At the r²SCAN level, TiMoN2 (P-6m2) shows a cell volume per atom of 9.7 A^3/atom.
At the HSE06@PBE level, rock-salt magnesium sulfide (-1% (001) biaxial strain) shows a theoretical band gap of 3.86 eV.
At the PET-OMat-S (machine-learned potential) level, Ti2VCN2 (P3m1) shows a bulk modulus B of 266 GPa.
At the GGA-PBEsol level, In3AlSb4 (P-43m) shows a bulk modulus B of 45 GPa.
According to MEAM (force field), Ir (iridium) (sheared by +4.5% between the [001] and [110] axes) has a strain energy of 24.15 meV/atom and a shear stress of 12.15 GPa.
At the SevenNet-l3i5 (machine-learned potential) level, Na2HgO2 (I4/mmm) shows a formation energy from the elements of -1.07 eV per atom.
According to PET-OMat-S (machine-learned potential), Sm-type lithium metal has a structural energy difference ΔE relative to the bcc phase of -0.33 meV/atom.
According to GGA-PBEsol, Sc2InAlN4 (R3m) has a formation energy from the elements of -1.28 eV per atom.
According to GGA-PBEsol, CdTe (cadmium telluride) (external pressure of 1 GPa) has a theoretical smallest valence-to-conduction band gap at the same k-point of 0.713 eV. Experimentally, CdTe (F-43m) at ambient pressure has a band gap of 1.5 eV (bulk).
At the HSE level, Ba3Al3SiGe2H3 (R3) shows a theoretical band gap of 1.15 eV.
According to PET-MAD-S 1.6+D3(BJ) (machine-learned potential), calcite-type magnesium carbonate (-0.5% (0001) biaxial strain) has a cell volume per atom of 9.1 A^3/atom. Experiment gives unstrained MgCO3 (R-3c) a volume of 9.32 Å³/atom (diffraction).
According to r²SCAN, TiMoC (P3m1) has a formation energy from the elements of -0.56 eV per atom.
According to GGA-PBEsol, TiVC2 (P-4m2) has an elastic Debye temperature θD of 557.0 K.
According to r²SCAN, MoTaCN (P3m1) has a N(E) within ~0.2 eV of EF of 0.334 states/eV per atom and an avg. Fermi velocity vF of 3.355 10⁵ m/s.
According to PET-OMat-S (machine-learned potential), rhombohedral perovskite LAO (-0.5% (0001) biaxial strain) has an isotropic average of the lattice thermal conductivity tensor at room temperature of 6.548 W/m·K, an in-plane (⊥ c) lattice thermal conductivity at room temperature of 5.959 W/m·K, a κL,c(300 K) of 7.725 W/m·K and an average κL at room temperature (isotopically pure) of 6.553 W/m·K. In the lab, unstrained LaAlO3 (R-3c) shows a thermal conductivity of 11.5 W/(m K) (295 K, dc heated bar), a thermal conductivity of 9 W/(m K) (295 K) and a thermal conductivity of 0.32 W/(cm K) (single crystal, substrate at superconducting YBCO bolometer operating temperature).
According to GGA-PBEsol, zinc-blende beryllium oxide has a D_calc of 3.044 g/cm^3, an avg. NN distance rNN of 1.642 Å, a cell length a of 3.793 Å and a shortest Be nearest-neighbor distance of 1.642 Å. As measured, BeO (α, P63mc) has a density of 3.01 g/cm³.
At the PET-MAD-S 1.6+D3(BJ) (machine-learned potential) level, rock-salt strontium sulfide (Fm-3m) (+3% (111) biaxial strain) shows a strain energy of 14.29 meV/atom and an average in-plane stress (σxx + σyy)/2 (tensile > 0) of 2.698 GPa.
According to GGA-PBEsol, tetragonal zirconium dihydride (external pressure of 8 GPa) has a cell length a of 3.476 Å, a c lattice constant of 4.208 Å, a D_calc of 6.092 g/cm^3, an avg. NN distance rNN of 2.031 Å, a shortest H nearest-neighbour distance of 2.031 Å and a longest H–neighbour distance in the first coordination sphere of 2.104 Å. In the lab, ZrH2 (I4/mmm) at ambient pressure shows a = 3.506, c = 4.455 Å (diffraction) and a density of 5.6 g/cm³ (298 K).
At the PET-OMat-S (machine-learned potential) level, wurtzite boron phosphide shows a cell volume per atom of 11.8 A^3/atom. Experimentally, BP (F-43m) has a volume of 11.68 Å³/atom (diffraction).
According to HSE, GaAs (gallium arsenide) has a theoretical band gap of 1.41 eV. Experimentally, it has a band gap of 1.35 eV (cubic).
According to r²SCAN, antifluorite Rb2Se (Fm-3m) (-2.25% biaxial strain in the (001) plane, other dimensions held) has an avg. NN distance rNN of 3.435 Å, a shortest Rb nearest-neighbour distance of 3.435 Å and a longest Rb–neighbour distance in the first coordination sphere of 3.435 Å.
At the revPBE level, CsS2 (I4/mmm) shows an in-plane ρλ product of 40.26 10⁻¹⁶ Ω m² and a ρλ product along [001] of 11.59 10⁻¹⁶ Ω m².
At the GGA-PBEsol level, body-centered cubic rubidium (ε_biax = +1.6% in the (001) plane, all other strains zero) shows an in-plane ρλ product of 25.46 10⁻¹⁶ Ω m², a ρλ product along [001] of 25.68 10⁻¹⁶ Ω m², a strain energy of 0.698 meV/atom and an average in-plane stress (σxx + σyy)/2 (tensile > 0) of 0.084 GPa.
At the PBE+D3(BJ) level, CdCl2 (cadmium chloride) (R-3m) ([11-20] axis strained uniaxially by +2.4%) shows a strain energy of 1.594 meV/atom and a σ (uniaxial, tension positive) of 0.955 GPa.
At the r²SCAN level, GeSi3 (P3m1) shows a directionally averaged hole effective mass (harmonic mean) of 0.214 m0.
According to GGA-PBEsol, CsRb2I3 (P-3m1) has a longitudinal wave speed cL in a polycrystal of 2.306 km/s, a shear sound speed (polycrystalline) of 1.310 km/s and an elastic Debye temperature θD of 123.8 K.
At the GGA-PBEsol level, nickeline (nickel arsenide) (external pressure of 5 GPa) shows a theoretical band gap of 0.00 eV. Measurements on NiAs (niccolite, P63/mmc) at ambient pressure find a band gap of 0 eV (metallic, no gap).
According to HSE, SiSn (P-6m2) (+0.75% biaxial strain in the (0001) plane) has a theoretical smallest valence-to-conduction band gap at the same k-point of 0.616 eV.
At the MACE-MPA-0 (machine-learned potential) level, RuNiSi4 (P4/mmm) (remark: doubtful: it relaxed to a cell whose proportions differ from the given one's by over 8%) shows a formation energy from the elements of -0.37 eV per atom.
According to GGA-PBEsol, LaAuSn (P63mc) (remark: doubtful) has a N(E) within ~0.2 eV of EF of 0.129 states/eV per atom.
At the PET-OMat-S+D3(BJ) (machine-learned potential) level, alpha-quartz silica (+0.5% (0001) biaxial strain) shows an isotropic average of the lattice thermal conductivity tensor at room temperature of 7.671 W/m·K, an in-plane (⊥ c) lattice thermal conductivity at room temperature of 5.692 W/m·K, a κL,c(300 K) of 11.63 W/m·K and an average κL at room temperature (isotopically pure) of 7.690 W/m·K. In the lab, unstrained SiO2 (low quartz, P3121) shows a thermal conductivity of 6 W/(m K) (single crystal, in the basal plane, 298 K). In the lab, unstrained SiO2 (low-quartz, P3121) shows a thermal conductivity of 7.6 W/(m K) (298 K, average over crystal directions). In the lab, unstrained SiO2 (α-quartz, P3121) shows a thermal conductivity of 10.7 W/(m K) (single crystal, along c, 323 K).
According to GGA-PBEsol, antifluorite sodium oxide has a cell volume per atom of 14.1 A^3/atom. In experiments on Na2O (Fm-3m), the volume is 14.25 Å³/atom (diffraction).